First-principles data

Q: What does PBE0 give for H<sub>i</sub>[0] in AuKRbSb in #40 (32-atom cell) (remark: doubtful)?
A: The theoretical largest E<sub>g</sub> near the Fermi energy is 1.179 eV.

Q: What does DFT-HSE06 give for Ba<sub>Sr</sub> in double perovskite WCaSr<sub>2</sub>O<sub>6</sub> in #14 (1 in 8)?
A: The theoretical largest E<sub>g</sub> near the Fermi energy is 4.668 eV and the theoretical energy of the lowest unoccupied state relative to the highest occupied state is 4.668 eV.
Measurements on undoped WCaSr2O6 (P21/c) find a band gap of 3.6 eV (powder, diffuse reflectance).

Task: estimate the r²SCANh result for InGeO<sub>3</sub> in #162.
Answer: theoretical largest E<sub>g</sub> near the Fermi energy 2.621 eV and theoretical energy of the lowest unoccupied state relative to the highest occupied state 2.621 eV

Task: estimate the r²SCAN+rVV10 result for Bi<sub>Sn</sub> in orthorhombic SnCaO<sub>3</sub> (1 in 8).
Answer: theoretical largest E<sub>g</sub> near the Fermi energy 1.707 eV and theoretical energy of the lowest unoccupied state relative to the highest occupied state 0.240 eV
In experiments on undoped SnCaO3 (perovskite, Pnma), the optical gap is 4.44 eV.

Task: estimate the DFT-PBEsol result for P<sub>S</sub> (site 2 of 3) in Cd<sub>4</sub>MgS<sub>5</sub> in #119 (1 in 15).
Answer: theoretical largest E<sub>g</sub> near the Fermi energy 1.158 eV and theoretical energy of the lowest unoccupied state relative to the highest occupied state 0.000 eV

Q: What does DFT-HSE06 give for Ba<sub>Cs</sub> in Cs<sub>2</sub>GeAs<sub>2</sub> in #72 (12.5% Ba) (remark: doubtful: a hybrid seldom loses a moment, so this one has probably kept a false state from its start)?
A: The theoretical largest E<sub>g</sub> near the Fermi energy is 1.180 eV, the theoretical energy of the lowest unoccupied state relative to the highest occupied state is 0.000 eV, the cell spin magnetic moment is 0.000 μB and the largest on-site spin moment is 0.000 μB.

Q: What does DFT-PBEsol give for K<sub>Ba</sub> in InOsBa<sub>2</sub>O<sub>6</sub> in #225 (1 in 6) (remark: not the ground state; doubtful)?
A: The theoretical largest E<sub>g</sub> near the Fermi energy is 0.730 eV.

Task: estimate the HISS result for V<sub>O</sub>[0] (next to 1 Hf and 2 Ti) in Ti<sub>2</sub>HfSiO<sub>8</sub> in #35 (48-atom cell) (remark: doubtful).
Answer: theoretical largest E<sub>g</sub> near the Fermi energy 2.568 eV

Q: What does WC give for V<sub>P</sub>[0] (site 2 of 8) in Al<sub>7</sub>GaP<sub>8</sub> in #156 (48-atom cell) (remark: doubtful: the moment doesn't fit the electron count, so bands are partly filled on this k-mesh)?
A: The theoretical largest E<sub>g</sub> near the Fermi energy is 1.066 eV and the theoretical energy of the lowest unoccupied state relative to the highest occupied state is 0.000 eV.

Q: What does DFT (LDA) give for Ag<sub>2</sub>B<sub>2</sub>SSe<sub>3</sub> in #5?
A: The theoretical largest E<sub>g</sub> near the Fermi energy is 1.518 eV and the theoretical energy of the lowest unoccupied state relative to the highest occupied state is 1.518 eV.

Task: estimate the HSE12 result for N<sub>O</sub> in PbCdO<sub>3</sub> in #148 (1 in 18).
Answer: theoretical largest E<sub>g</sub> near the Fermi energy 1.228 eV, theoretical energy of the lowest unoccupied state relative to the highest occupied state 1.228 eV, cell spin magnetic moment 1 μB and largest on-site spin moment 0.812 μB

Task: estimate the HSE06+D3(BJ) result for Ge<sub>Bi</sub> in α-Bi<sub>2</sub>Te<sub>3</sub> (1 in 14).
Answer: theoretical largest E<sub>g</sub> near the Fermi energy 0.777 eV and theoretical energy of the lowest unoccupied state relative to the highest occupied state 0.000 eV
Measurements on undoped Bi2Te3 (trigonal, R-3m) find a band gap of 0.13 eV.

Q: What does DFT-HSE06 give for V<sub>P</sub>[0] in Ga<sub>2</sub>PAs in #11 (32-atom cell)?
A: The theoretical largest E<sub>g</sub> near the Fermi energy is 0.320 eV and the theoretical energy of the lowest unoccupied state relative to the highest occupied state is 0.000 eV.
When undoped Ga2PAs (alloy, F-43m) is measured, the band gap is 2.0 eV (300 K).

Q: What does DFT (LDA) give for Ge<sub>2</sub>Bi<sub>3</sub>SbTe<sub>8</sub> in #1?
A: The theoretical largest E<sub>g</sub> near the Fermi energy is 0.332 eV and the theoretical energy of the lowest unoccupied state relative to the highest occupied state is 0.332 eV.

Task: estimate the r²SCAN+SOC result for Si<sub>Al</sub> in AlRhZrMg in #216 (1 in 8).
Answer: theoretical largest E<sub>g</sub> near the Fermi energy 0.737 eV and theoretical energy of the lowest unoccupied state relative to the highest occupied state 0.000 eV

Q: What does DFT-HSE06 give for Hg<sub>Zn</sub> (site 1 of 2) in Zn<sub>2</sub>Cd<sub>4</sub>MgTe<sub>7</sub> in #44 (1 in 4)?
A: The theoretical largest E<sub>g</sub> near the Fermi energy is 1.599 eV and the theoretical energy of the lowest unoccupied state relative to the highest occupied state is 1.599 eV.